First-principles data

Crystal	Space group	System	Theory	Remark	Result	lab value
HfNb2P	Cmcm	at 15 GPa	LDA	-	near-Fermi-level density of states (DOS, window half-width ≈ 0.2 eV) 0.479 states/eV per atom	-
Cu2ZnSnSe4	I-42m	-	vdW-DF-cx	-	E_form -0.29 eV/atom	Cu2ZnSnSe4 (I-4): formation enthalpy = -392 kJ/mol (calorimetry of direct synthesis from the elements)
Ti4W5	P-3m1	+1% biaxial strain in the (10-10) plane	r²SCAN	-	mean atomic volume 16.2 Å³ per atom	-
PdTe5	C2/m	-1% biaxial strain in the (001) plane	PBEsol	doubtful: it relaxed to a cell whose proportions differ from the given one's by over 8%	calculated bandgap 0.00 eV	-
Pt3Pb3Se5Te	P3m1	-	r²SCAN	-	E_form -0.28 eV/atom	-
K4HClBr2	P2/m	-	r²SCAN	doubtful	average electron effective mass 0.82 m_0	-
CaIn2Sb	P4/mmm	at 1.5 GPa	r2SCAN+rVV10+SOC	-	mean atomic volume 25.6 Å³ per atom	-
CuF2	Cmce	on the lattice of AuF2	r2SCAN+D3(BJ)	-	maximum local spin moment 0.798 μ_B	unstrained CuF2 (monoclinic distorted rutile, P21/c): ordered moment = 0.75 μB (for Cu, neutron powder diffraction)
In2GaS	Cmcm	-	r²SCAN	-	near-Fermi-level density of states (DOS, window half-width ≈ 0.2 eV) 0.352 states/eV per atom	-
Ca3Cd	Cmcm	-	MACE-MPA-0 (machine-learned potential)	-	E_form -0.19 eV/atom	-
MoSeTe	Cm	-0.5% biaxial strain in the (100) plane	r2SCAN+rVV10	-	directional harmonic mean hole mass ⟨1/mh*⟩⁻¹ 1.255 m_0; strain energy 0.771 meV per atom; average in-plane stress (tensile positive) -0.935 GPa	-
CaZrIrAl	F-43m	-	r²SCAN	-	Poisson's ratio (Hill) 0.327; vL (polycrystal) 4.913 km/s; vt (polycrystal) 2.490 km/s; θD from elastic constants 316.2 K	-
Mo3Co3Ru2	Pmm2	-	AM05	-	spin polarization P close to the Fermi level -10.25 %; maximum local spin moment 1.098 μ_B	-
CoAg2Cu3Sn6	P3m1	-	MACE-MPA-0 (machine-learned potential)	-	stiffness matrix element C44 29.81 GPa; Poisson's ratio (Hill) 0.339; vL (polycrystal) 3.511 km/s; vt (polycrystal) 1.733 km/s; θD from elastic constants 211.9 K	-
Ba2SiO2S2	P21/m	-	vdW-DF-C09	-	calculated smallest direct gap 3.134 eV	-
ScInGaAlAs4	Pm	at 1 GPa	r²SCAN	-	mean atomic volume 25.2 Å³ per atom	-
TaIrNi2	P4/mmm	on the lattice of TaCoNi2	r2SCAN+rVV10	-	total magnetic moment per atom 0.00 Bohr magnetons per atom	-
alpha-KrF2	I4/mmm	-	r2SCAN+rVV10	doubtful	directional harmonic mean hole mass ⟨1/mh*⟩⁻¹ 2.849 m_0	-
Ta5Al2C3	R-3m	-	PET-OMat-S (machine-learned potential)	-	lowest optical phonon frequency at Γ (imaginary shown as negative) 54.63 cm⁻¹	-
ScRu2BP	Cmcm	on the lattice of YRu2BP	PBEsol	-	average nearest-neighbor distance 2.156 Å; average Sc-site bond length (4 nearest neighbors) 2.636 Å	-
Al7P2As3Bi2	R3m	-0.8% biaxial strain in the (0001) plane	SG4	-	calculated bandgap 0.00 eV	-
HfZr3S3Se5	Cm	at 2 GPa	r2SCAN+D3(BJ)	-	longest Zr bond length in the first coordination shell 2.682 Å; ΔV/V -5.238 %	-
MgZn5S3Te3	P3m1	+1.5% uniaxial strain along [11-20], other dimensions held	HSE06@PBE	-	calculated bandgap 1.26 eV	-
Au7In2Ga2	C2/m	-	PET-OMAD-S (machine-learned potential)	-	incompressibility 95 GPa	-